First-principles data

Compound, Space group, Method, Result, experimental value
ScAsO3, #160, HSE06 hybrid DFT, calculated least direct gap 5.79 eV, -
barium germanide BaGe2, #62, HSE06 hybrid DFT, calculated least direct gap 1.15 eV; calculated band gap with spin-orbit coupling 1.04 eV, band gap = 1.0 eV (orthorhombic)
Ag2PdO2, Immm, HSEsol, calculated least direct gap 2.25 eV; density 8.85 g/cm³; energy above competing phases 37 meV/atom, -
K3Na(SO4)2, #164, HSE06 hybrid DFT, calculated least direct gap 7.57 eV, -
ordered Ge0.75Si0.25, #115, HSE06 hybrid DFT, calculated least direct gap 1.18 eV, -
cubic La2O3, Ia-3, r2SCAN meta-GGA, calculated least direct gap 4.05 eV, "La2O3 (C-form, Ia-3): optical gap = 5.6 eV (film, onset of strong absorption, UV absorption edge)"
S, #148, HSE06 hybrid DFT, calculated least direct gap 3.04 eV, -
HgCd4Te5, R3m, HSE06 hybrid DFT, calculated least direct gap 1.03 eV, "HgCd4Te5 (alloy, F-43m): band gap = 1.05 eV (300 K, optical transmission)"
Sb2Te2S, R-3m, HSE06 hybrid DFT, calculated least direct gap 0.47 eV; calculated band gap with spin-orbit coupling 0.16 eV, -
CsCO2F, #11, HSE06 hybrid DFT, calculated least direct gap 6.91 eV, -
sodium zinc arsenide NaZnAs, #129, HSE06 hybrid DFT, calculated least direct gap 1.28 eV, -